DFT results

* Hf3N4Ti (Pm-3m): PET-OMAD-S (machine-learned potential) mean atomic volume 11 Å³ per atom
* AuGa2 (Fm-3m), (001) in-plane biaxial strain of +3%: vdW-DF-C09 mean atomic volume 20 Å³ per atom; vs lab value: unstrained AuGa2 (Fm-3m): volume = 18.57 Å³/atom (diffraction)
* rutile-type ruthenium dioxide, +0.5% [110] uniaxial strain: DFT (PBEsol) EPC constant λ 1.043, electron MFP at 300 K 4.276 nm
* ZrMoN (P3m1): DFT (r2SCAN) density of states within about 0.2 eV of the Fermi energy 0.318 states/eV per atom, ⟨v_F⟩ 5.725 10⁵ m/s, arithmetic mean of the Voigt and Reuss shear moduli 113.2 GPa, Hill Young's modulus E_H 290.1 GPa, c11 407.6 GPa, c12 102.0 GPa
* wurtzite ZnO (P63mc), -1% biaxial strain in the (0001) plane: PET-MAD-S 1.6 (machine-learned potential) mean atomic volume 12 Å³ per atom; vs lab value: unstrained ZnO (P63mc): volume = 11.90 Å³/atom (293 K, diffraction)
* TaNbW2 (P4/mmm): DFT (PBEsol) softest optical mode frequency at q = 0 (negative if unstable) 142.7 cm-1, phonon contribution to the basal-plane electrical resistivity at 300 K 4.662 μΩ-cm, ρ_c (phonon-limited, 300 K) 4.681 μΩ-cm, EPC constant λ 0.281, electron MFP at 300 K 15.59 nm
* CNNaO (R3m), (0001) in-plane biaxial strain of +2.4%: DFT (PBEsol) arithmetic mean of the Voigt and Reuss shear moduli 6.10 GPa, Hill Young's modulus E_H 16.80 GPa, c11 30.31 GPa, c12 10.30 GPa, c13 17.16 GPa
* NaSe2Ti (R-3m), at the lattice parameters of NaTiS2: DFT (PBEsol) average nearest-neighbour interatomic distance 2.563 Å, average of the 3 shortest interatomic distances from the Se site 2.511 Å